First-principles data

Q: What does DFT-PBEsol give for a Fe atom occupying a Cu lattice site (Fe_Cu) in Zr3NiCu2Al3 [P31m, No. 157] (sublattice concentration 1/6)?
A: The substitution energy is -0.04 eV.

Task: estimate the DFT-PBEsol result for K3Na3Nb8P5O35 [R32, No. 155].
Answer: cell parameter a 9.008 Å and unit-cell parameter c 30.38 Å
Experiment gives it a = 8.961, c = 30.204 Å (diffraction).